First-principles data

Formula & Symmetry & Case & Method & Remark & Result & observed \\
\hline
NbScC$_{2}$ & P6$_{3}$/mmc & - & PET-OMat-S (machine-learned potential) & - & elastic stiffness c44 90.97 GPa; maximum phonon frequency at Γ (simulation cell) 556.4 cm⁻¹; ν$_{VRH}$ 0.301; polycrystalline longitudinal sound velocity 7.599 km s⁻¹; polycrystalline transverse sound velocity 4.056 km s⁻¹; Debye temperature from elastic constants 589.9 K & - \\
Mo$_{2}$ZnMnO$_{8}$ & P2 & (1+1) SL & r²SCAN & - & average distance d$_{avg}$ from Zn to the 6 nearest atoms 2.116 Å; average distance d$_{avg}$ from Mn to the 6 nearest atoms 2.119 Å & - \\
ordered BaLaCuSe$_{1.5}$S$_{1.5}$ & Pm & (1+1) SL & PET-MAD-S 1.6 (machine-learned potential) & - & Debye temperature from elastic constants 239.7 K & - \\
Co$_{2}$FeMnSi$_{2}$ & Pmc2$_{1}$ & (1+1) SL & PBEsol & - & density 7.063 g cm⁻³; mean nearest-neighbour (NN) spacing 2.282 Å; unit-cell parameter a 3.570 Å; unit cell dimension b 6.742 Å; unit cell dimension c 5.564 Å; average distance d$_{avg}$ from Mn to the 15 nearest atoms 2.687 Å & - \\
ordered TiIrSi$_{0.5}$Ge$_{0.5}$ & P$\bar{6}$m2 & - & HSE06 & doubtful: it includes the strain energy of another functional's geometry & formation energy from the elements -0.9 eV per atom & - \\
La4Pd4CuAg & Pmma & 2 + 2 superlattice & SOGGA & doubtful: it includes the strain energy of another functional's geometry & formation energy from the elements -0.5 eV per atom & - \\
Al$_{2}$ScLaO$_{6}$ & P4/mmm & (1+1) SL & MACE-MPA-0 (machine-learned potential) & - & VRH shear modulus G 104.3 GPa; Young's modulus (Voigt–Reuss–Hill average) 266.3 GPa; ν$_{VRH}$ 0.277; polycrystalline longitudinal sound velocity 7.952 km s⁻¹; polycrystalline transverse sound velocity 4.417 km s⁻¹; Debye temperature from elastic constants 671.6 K & - \\
SnPbCdZnK$_{2}$Rb$_{2}$ & Cm & (1+1) SL & PBEsol & - & formation energy from the elements -0.1 eV per atom & - \\
Al$_{3}$CuAg$_{2}$W$_{2}$ & P4mm & - & OFR2 & doubtful: the average over energy may be far from the value at the Fermi level itself, and can even change the other way & average DOS within approximately ±0.4 eV of the Fermi level 0.594 states/eV per atom & - \\
4H-SiC & P63mc & - & GFN1-xTB (tight binding) & - & atomic volume 11 A^3/atom & SiC (24-layer polytype, R3m): volume 10.37 Å³/atom (diffraction) \\
MgMnMo2O8 & P2 & 1 + 1 superlattice & SevenNet-0 (machine-learned potential) & - & atomic volume 12 A^3/atom & - \\
RuNiNb$_{2}$ & P4/mmm & (1+1) SL & SCAN & doubtful: it includes the strain energy of another functional's geometry & formation energy from the elements -0.2 eV per atom & - \\
full-Heusler GaCo$_{2}$Fe & - & - & MACE-MPA-0 (machine-learned potential) & - & formation energy from the elements -0.2 eV per atom & formation enthalpy -103 kJ/mol (give or take 0.027, at 298 K, by direct synthesis calorimetry) \\
AgRbC$_{2}$ & P4$_{2}$/mmc & - & PBEsol & doubtful & hole eff. mass (directional harmonic avg.) 1.084 m₀ & - \\
Al$_{2}$InPSb$_{2}$ & Imm2 & - & PET-OMat-S (machine-learned potential) & - & atomic volume 29 A^3/atom & - \\
GaAlGd & P6/mmm & (1+1) SL & PBEsol & - & density 6.891 g cm⁻³; mean nearest-neighbour (NN) spacing 2.755 Å; unit-cell parameter a 4.455 Å; unit cell dimension c 7.119 Å; average distance d$_{avg}$ from Al to the 3 nearest atoms 2.572 Å; average distance d$_{avg}$ from Ga to the 3 nearest atoms 2.572 Å & - \\
ordered Rb$_{0.5}$K$_{0.5}$HSO$_{3}$ & P$\bar{1}$ & (2+2) SL & LDA & doubtful & hole eff. mass (directional harmonic avg.) 5.629 m₀ & - \\
Sc2NiRuGa2 & Pmma & 2 + 2 superlattice & r2SCAN+rVV10 & - & atomic volume 16 A^3/atom & - \\
SnZnTi$_{6}$ & P4/mmm & (2+2) SL & MACE-MPA-0 (machine-learned potential) & - & formation energy from the elements -0.2 eV per atom & - \\
AgAuIn4 & P-6m2 & 3 + 3 superlattice & r²SCAN & - & formation energy from the elements -0.1 eV per atom & - \\
Zr4Pt4SiGe3 & Pm & - & r²SCAN & - & atomic volume 17 A^3/atom & - \\
Zr$_{2}$Cu$_{2}$AgNaS$_{6}$ & C2/m & (2+2) SL & PBEsol & doubtful & hole eff. mass (directional harmonic avg.) 0.526 m₀ & - \\
CsPbAs & R3m & - & TASK & - & hole eff. mass (directional harmonic avg.) 0.558 m₀ & - \\
USbTe & P4/nmm & - & r²SCAN & - & formation energy from the elements -1.0 eV per atom & - \\
Ge2InGaBi2Se2 & P3m1 & 1 + 1 superlattice & LDA & - & hole eff. mass (directional harmonic avg.) 0.256 m₀ & - \\
GaNiPdHf & F$\bar{4}$3m & - & PBEsol & - & formation energy from the elements -0.6 eV per atom & - \\
CoNb$_{2}$ & I4/mcm & - & r2SCAN+rVV10 & doubtful: it includes the strain energy of another functional's geometry & formation energy from the elements -0.1 eV per atom & - \\
MoCrB & P4/mbm & (1+1) SL & MACE-MPA-0 (machine-learned potential) & - & bulk elastic modulus 256 GPa & - \\
Ba$_{4}$GeP & P4/mmm & - & HSE06 & - & formation energy from the elements -0.7 eV per atom & - \\
delafossite AgAlO2 & R-3m & - & r²SCAN & - & electron band mass 0.52 m₀ & - \\
cobalt monoselenide & - & two-dimensional crystal, bilayer, 180° twist, Se on top of Se & r2SCAN+rVV10 & - & average DOS within approximately ±0.2 eV of the Fermi level 0.917 states/eV per atom; bilayer binding energy 0.301 J m-2 & - \\
SnInCu$_{6}$ & P4/mmm & (1+1) SL & PET-OMAD-S (machine-learned potential) & - & formation energy from the elements 0.0 eV per atom & - \\